NaNbO$_{2}$ [P3m1] / PBE / density of states within about 0.2 eV of the Fermi level 0.520 states/eV per atom
MgSnH$_{3}$ [Cmcm] / LDA / density of states within about 0.2 eV of the Fermi level 0.181 states/eV per atom
W$_{2}$NbCN$_{2}$ [Pm] / LDA / density of states within about 0.2 eV of the Fermi level 0.347 states/eV per atom
WTaSTe3 [P3m1], at 4 GPa / rev-vdW-DF2 / density of states within about 0.2 eV of the Fermi level 0.833 states/eV per atom
YRu$_{3}$Si$_{2}$ [P6/mmm], (0001) in-plane biaxial strain of -2% / PBE (remark: doubtful: the k-mesh, or the interpolation on it, may be too coarse) / density of states within about 0.2 eV of the Fermi level 0.945 states/eV per atom
cubic Laves phase CaPt$_{2}$ / PBE / density of states within about 0.2 eV of the Fermi level 0.705 states/eV per atom
In$_{2}$O [Pn-3m] / PBE+D3(BJ) / density of states within about 0.2 eV of the Fermi level 0.514 states/eV per atom
Zr2TiPdSi4 [Pm], +1.2% biaxial strain in the (010) plane / PBE / density of states within about 0.2 eV of the Fermi level 0.557 states/eV per atom
IrCo3 [P-6m2], +2% biaxial strain in the (0001) plane, other dimensions held / revTPSS / density of states within about 0.2 eV of the Fermi level 1.107 states/eV per atom / mean Fermi velocity 2.830 10⁵ m/s / spin polarisation near the Fermi level -25.21 % / largest spin moment on one atom 1.771 μB
VWS₂Se₂, ultrathin sheet, +1% uniaxial strain in its plane, at right angles to a shortest lattice vector / PBEsol / density of states within about 0.2 eV of the Fermi level 0.572 states/eV per atom / energy relative to the unstrained cell 0.919 meV/atom / uniaxial stress, positive in tension 1.070 N/m
Ru$_{4}$Ir [Cm], +3% [010] uniaxial strain / r2SCAN / density of states within about 0.2 eV of the Fermi level 0.754 states/eV per atom
RuNiGe$_{4}$ [R-3m], -1% [11-20] uniaxial strain / PBE / density of states within about 0.2 eV of the Fermi level 0.473 states/eV per atom / energy relative to the unstrained cell 0.307 meV/atom / uniaxial stress, positive in tension -0.592 GPa
W$_{3}$Ge$_{2}$Si$_{4}$ [Fmm2] / LDA / density of states within about 0.2 eV of the Fermi level 0.132 states/eV per atom
PtCoGeSi [Pmn2$_{1}$] / PBEsol / density of states within about 0.2 eV of the Fermi level 0.270 states/eV per atom
CrNbSe$_{4}$ [Cmmm] / LDA / density of states within about 0.2 eV of the Fermi level 0.551 states/eV per atom / spin polarisation near the Fermi level 25.52 % / largest spin moment on one atom 2.348 μB
PtNi$_{3}$GeSi$_{3}$ [Pm] / r2SCAN / density of states within about 0.2 eV of the Fermi level 0.277 states/eV per atom
MnFe$_{3}$ [P4/mmm] / WC / density of states within about 0.2 eV of the Fermi level 1.022 states/eV per atom / mean Fermi velocity 2.499 10⁵ m/s / spin polarisation near the Fermi level 42.11 % / largest spin moment on one atom 2.280 μB
WC-type ZrTe / LDA (remark: doubtful) / density of states within about 0.2 eV of the Fermi level 0.145 states/eV per atom
HgGa$_{3}$ [P6$_{3}$/mmc] / r2SCAN (remark: doubtful) / density of states within about 0.2 eV of the Fermi level 0.327 states/eV per atom
TaHf$_{4}$C$_{2}$N$_{3}$ [R-3m], +2.4% equibiaxial strain in (0001), other strain components zero / PBEsol / density of states within about 0.2 eV of the Fermi level 0.290 states/eV per atom / mean in-plane stress, positive in tension 14.57 GPa
Hg$_{2}$AsI [R3m], (0001) in-plane biaxial strain of +1.6% / r2SCAN+D3(BJ) / density of states within about 0.2 eV of the Fermi level 0.059 states/eV per atom
ZrAl [R-3m], on the lattice of TiAl / r2SCAN / density of states within about 0.2 eV of the Fermi level 0.773 states/eV per atom / mean Fermi velocity 5.245 10⁵ m/s
ZnMn$_{3}$S$_{4}$ [P-3m1], under an applied pressure of 1.5 GPa / PBE (remark: doubtful) / density of states within about 0.2 eV of the Fermi level 0.081 states/eV per atom / spin polarisation near the Fermi level 14.97 %
Pd$_{3}$Ga$_{2}$AlI$_{2}$ [I-4m2] / PBE / density of states within about 0.2 eV of the Fermi level 0.299 states/eV per atom
TiNb2CN2 [Imm2], +2.25% uniaxial strain along [001] / PBE / density of states within about 0.2 eV of the Fermi level 0.346 states/eV per atom
TaWC [P3m1], using the HfWC cell parameters / PBEsol / density of states within about 0.2 eV of the Fermi level 0.362 states/eV per atom / mean Fermi velocity 6.537 10⁵ m/s / shear modulus (Hill average) 136.8 GPa / Young's modulus (Hill average) 338.0 GPa / elastic constant C11 450.6 GPa / elastic constant C12 93.20 GPa
Ta$_{2}$Rh [I4/mcm], using the Zr$_{2}$Rh cell parameters / AM05 / density of states within about 0.2 eV of the Fermi level 1.032 states/eV per atom
Pt$_{2}$PdTiSi$_{4}$ [Pm], using the Pt$_{2}$PdNiSi$_{4}$ cell parameters / PBE / density of states within about 0.2 eV of the Fermi level 0.537 states/eV per atom
VSnTe$_{4}$ [P3m1] / LDA / density of states within about 0.2 eV of the Fermi level 0.780 states/eV per atom / spin polarisation near the Fermi level 52.50 % / largest spin moment on one atom 1.473 μB
FeB [Pnma], -4.5% [100] uniaxial strain / PBEsol / density of states within about 0.2 eV of the Fermi level 0.778 states/eV per atom / spin polarisation near the Fermi level -83.24 % / largest spin moment on one atom 1.073 μB / energy relative to the unstrained cell 7.870 meV/atom; vs experiment: unstrained FeB (Pnma): ordered moment 1.1 μB (for Fe, 4 K, magnetisation)
rock-salt NdS, +1.2% [001] uniaxial strain / PBEsol / density of states within about 0.2 eV of the Fermi level 1.724 states/eV per atom / mean Fermi velocity 1.511 10⁵ m/s / spin polarisation near the Fermi level 85.63 % / largest spin moment on one atom 3.709 μB
Ti$_{4}$CrAlN$_{2}$ [P-6m2], +1% uniaxial deformation along [0001], cell otherwise fixed / r2SCAN / density of states within about 0.2 eV of the Fermi level 0.544 states/eV per atom / spin polarisation near the Fermi level 13.03 % / largest spin moment on one atom 2.950 μB